ordered W₀.₅Mo₀.₅Se₂ in Pmma; r²SCAN+rVV10; calculated electronic band gap 0.86 eV [experimental value: W0.5Mo0.5Se2 (monolayer, P63/mmc): optical gap 1.65 eV (monolayer, 12 K, photoluminescence)]
ordered W₀.₅Mo₀.₅Se₀.₅S₀.₅Te in P3m1, P(Se), 1 of 4 replaced; DFT-LDA (remark: doubtful: it includes the strain energy of another functional's geometry); substitution energy 0.88 eV
ordered W₀.₅Mo₀.₅O₃ in P4mm, F(O) (next to 1 W), 1 of 24 replaced; DFT (PBE) (remark: doubtful: it includes the strain energy of another functional's geometry); substitution energy -1.25 eV
TiMoC2 in R-3m, (11-20) surface, 9.1 Å film; WC; electron work function 3.93 eV